compound & space group & method & remark & result & experimental value \\
\hline
NbMo5Pt2 & P-4m2 & GGA-PBEsol & without LO-TO splitting & highest optical phonon frequency at Γ 318 cm-1 & - \\
ZnAl$_{2}$Se$_{4}$ & I-42m & r²SCAN & - & average volume per atom 24.0 Å³/atom & ZnAl2Se4 (I-4): volume 23.58 Å³/atom (diffraction) \\